Calculated properties

DFT-HSE06 gives BAl3P2As2 [Cmm2] a density of 3.293 g/cm³, a mean distance to the nearest neighbour of 2.199 Å, a lattice constant a of 7.536 Å, a lattice constant b of 7.592 Å, a lattice constant c of 5.351 Å and a mean distance from the B site to its 4 nearest neighbours of 2.104 Å.
DFT-HSE06 gives Rb5AgO2S [P4/mmm] a density of 3.441 g/cm³, a mean distance to the nearest neighbour of 2.616 Å, a lattice constant a of 5.519 Å, a lattice constant c of 9.495 Å and a mean distance from the S site to its 12 nearest neighbours of 3.697 Å.
DFT-r2SCAN gives CoAgSn2 [P-3m1] a density of 8.550 g/cm³, a mean distance to the nearest neighbour of 2.618 Å, a lattice constant a of 4.094 Å, a lattice constant c of 5.409 Å and a mean distance from the Ag site to its 8 nearest neighbours of 2.838 Å.
DFT-r2SCAN predicts that Cu2HgSiSe2Te2 [Ama2] has a density of 6.291 g/cm³, a mean distance to the nearest neighbour of 2.467 Å, a lattice constant a of 8.248 Å, a lattice constant b of 8.404 Å and a lattice constant c of 11.71 Å.
DFT-PBEsol predicts that MgIrLi2 [F-43m] has a density of 6.548 g/cm³, a lattice constant a of 6.160 Å and a shortest distance from Ir to another atom of 2.667 Å.
DFT-PBEsol predicts that BaCuBi [P63/mmc] has a density of 7.650 g/cm³, a mean distance to the nearest neighbour of 2.990 Å, a lattice constant a of 4.668 Å, a lattice constant c of 9.427 Å and a mean distance from the Cu site to its 3 nearest neighbours of 2.695 Å. When it is measured, a = 4.726, c = 9.438 Å (diffraction).
r²SCAN+D3(BJ) predicts that Ti3S2SeTe3 [R3] has a density of 5.223 g/cm³, a mean distance to the nearest neighbour of 2.538 Å, a lattice constant a of 6.245 Å, a lattice constant c of 18.91 Å and a mean distance from the Ti site to its 6 nearest neighbours of 2.614 Å.
DFT-r2SCAN gives Sr2CaCl6 [C2/m] a density of 2.810 g/cm³, a mean distance to the nearest neighbour of 2.782 Å, a lattice constant a of 12.16 Å, a lattice constant b of 4.127 Å, a lattice constant c of 10.08 Å and a β of the conventional cell of 91.44 °.
DFT-r2SCAN predicts that W3Nb3Pt2 [Pmm2] has a density of 15.42 g/cm³, a mean distance to the nearest neighbour of 2.605 Å, a lattice constant a of 5.066 Å, a lattice constant b of 5.093 Å, a lattice constant c of 5.094 Å and a mean distance from the W site to its 14 nearest neighbours of 2.952 Å.
r²SCAN+D3(BJ) predicts that InTeBr [C2/m] has a density of 5.442 g/cm³, a mean distance to the nearest neighbour of 2.664 Å, a lattice constant a of 14.28 Å, a lattice constant b of 4.406 Å, a lattice constant c of 6.807 Å and a β of the conventional cell of 113.3 °.
DFT-r2SCAN predicts that BaMgAg2Ta2O8 [P-3] has a density of 7.020 g/cm³, a mean distance to the nearest neighbour of 2.012 Å, a lattice constant a of 5.694 Å, a lattice constant c of 7.306 Å and a mean distance from the Ta site to its 4 nearest neighbours of 1.862 Å.
DFT-r2SCAN gives NbPt2Al5 [I4/mmm] a density of 8.380 g/cm³, a mean distance to the nearest neighbour of 2.592 Å, a lattice constant a of 4.074 Å, a lattice constant c of 14.75 Å and a mean distance from the Pt site to its 12 nearest neighbours of 2.740 Å.
DFT-r2SCAN gives V4Nb5 [I4/mmm] a density of 7.726 g/cm³, a mean distance to the nearest neighbour of 2.696 Å, a lattice constant a of 9.527 Å, a lattice constant c of 3.165 Å and a mean distance from the Nb site to its first shell of neighbours of 2.927 Å.
r²SCAN+rVV10 predicts that NbSn4S8Se2 [P3m1] has a density of 4.746 g/cm³, a mean distance to the nearest neighbour of 2.571 Å, a lattice constant a of 3.637 Å, a lattice constant c of 29.99 Å and a mean distance from the Nb site to its 6 nearest neighbours of 2.580 Å.
rev-vdW-DF2 predicts that Sc3GaSb4Se4Te8 [Pm] has a density of 5.798 g/cm³, a mean distance to the nearest neighbour of 2.841 Å, a lattice constant a of 7.145 Å, a lattice constant b of 4.108 Å, a lattice constant c of 20.00 Å and a β of the conventional cell of 98.14 °.
DFT-r2SCAN gives Au2AgCo2Zn2 [C2/m] a density of 12.22 g/cm³, a mean distance to the nearest neighbour of 2.562 Å, a lattice constant a of 9.395 Å, a lattice constant b of 2.979 Å, a lattice constant c of 7.304 Å and a β of the conventional cell of 93.65 °.
DFT-HSE06 predicts that YIn3Ge4O14 [R-3m] has a density of 6.748 g/cm³, a mean distance to the nearest neighbour of 1.944 Å, a lattice constant a of 6.880 Å, a lattice constant c of 17.07 Å and a mean distance from the Y site to its 2 nearest neighbours of 2.217 Å.
DFT-PBEsol predicts that MnFeCo4Ga2 [P4/mmm] has a density of 9.023 g/cm³, a mean distance to the nearest neighbour of 2.436 Å, a lattice constant a of 3.988 Å, a lattice constant c of 5.623 Å and a mean distance from the Co site to its 12 nearest neighbours of 2.564 Å.
DFT-r2SCAN predicts that HfW2AlC2 [P63/mmc] has a density of 12.83 g/cm³, a mean distance to the nearest neighbour of 2.266 Å, a lattice constant a of 3.062 Å, a lattice constant c of 19.03 Å and a mean distance from the Hf site to its 6 nearest neighbours of 2.258 Å.
rev-vdW-DF2 predicts that ordered HfS1.5Se0.5 [C2/m] has a density of 6.301 g/cm³, a mean distance to the nearest neighbour of 2.552 Å, a lattice constant a of 15.89 Å, a lattice constant b of 3.648 Å, a lattice constant c of 12.42 Å and a β of the conventional cell of 128.8 °.
r²SCAN+D3(BJ) gives C16H14IN3S2 [P1] (6 GPa) a density of 2.292 g/cm³, a mean distance to the nearest neighbour of 1.212 Å, a shortest distance from H to its first shell of neighbours of 1.069 Å, a longest distance from H to its first shell of neighbours of 1.088 Å and a change in volume of -20.92 %.
DFT-PBEsol predicts that Co3Si [Fm-3m] has a density of 8.072 g/cm³, a mean distance to the nearest neighbour of 2.392 Å, a lattice constant a of 5.524 Å and a mean distance from the Co site to its 8 nearest neighbours of 2.392 Å.
DFT-HSE06 predicts that BaBi2Ga2O7 [R32] has a density of 5.971 g/cm³, a mean distance to the nearest neighbour of 1.951 Å, a lattice constant a of 5.595 Å, a lattice constant c of 24.83 Å and a mean distance from the Ga site to its 4 nearest neighbours of 1.839 Å.
rev-vdW-DF2 gives WPt2S3Se3 [Cm] a density of 8.506 g/cm³, a mean distance to the nearest neighbour of 2.433 Å, a lattice constant a of 12.61 Å, a lattice constant b of 3.499 Å, a lattice constant c of 8.285 Å and a β of the conventional cell of 104.3 °.
DFT-r2SCAN gives Ti3Al [Pm-3n] a density of 4.252 g/cm³, a mean distance to the nearest neighbour of 2.629 Å, a lattice constant a of 5.108 Å and a mean distance from the Ti site to its 14 nearest neighbours of 2.968 Å. In the lab, Ti3Al (P63/mmc) shows a density of 4.2 g/cm³.
DFT-r2SCAN predicts that Ni2Au3CuSn6 [P-31c] has a density of 10.34 g/cm³, a mean distance to the nearest neighbour of 2.629 Å, a lattice constant a of 7.190 Å and a lattice constant c of 10.65 Å.
DFT-PBEsol predicts that CdGeP2 (cadmium germanium diphosphide) [Cm] has a density of 4.504 g/cm³, a mean distance to the nearest neighbour of 2.361 Å, a lattice constant a of 6.961 Å, a lattice constant b of 3.997 Å, a lattice constant c of 6.946 Å and a β of the conventional cell of 109.6 °. When CdGeP2 (chalcopyrite, I-42d) is measured, the density is 4.626 g/cm³ (single crystal, directly measured density).
DFT-PBEsol predicts that Li3NpO4 [Fmmm] has a density of 6.480 g/cm³, a mean distance to the nearest neighbour of 2.040 Å, a lattice constant a of 6.277 Å, a lattice constant b of 8.235 Å, a lattice constant c of 12.76 Å and a mean distance from the Li site to its first shell of neighbours of 2.174 Å.
DFT-r2SCAN predicts that CaSc2FeS6 [R-3] has a density of 3.010 g/cm³, a mean distance to the nearest neighbour of 2.424 Å, a lattice constant a of 6.573 Å, a lattice constant c of 16.73 Å and a mean distance from the S site to its 4 nearest neighbours of 2.572 Å.
DFT-r2SCAN gives ZrNbCu2Sn4 [Cmm2] (Cmm2 order) a density of 8.430 g/cm³, a mean distance to the nearest neighbour of 2.764 Å, a lattice constant a of 5.786 Å, a lattice constant b of 17.32 Å and a lattice constant c of 9.269 Å.
DFT-r2SCAN predicts that Nb2Au [I4/mcm] (remark: doubtful: two programs disagree under PBEsol) has a density of 11.55 g/cm³ and a lattice constant c of 5.223 Å.
DFT-HSE06 predicts that BePbN2 [I-42d] has a density of 8.664 g/cm³, a mean distance to the nearest neighbour of 1.891 Å, a lattice constant a of 4.540 Å, a lattice constant c of 9.085 Å and a mean distance from the Pb site to its 4 nearest neighbours of 2.169 Å.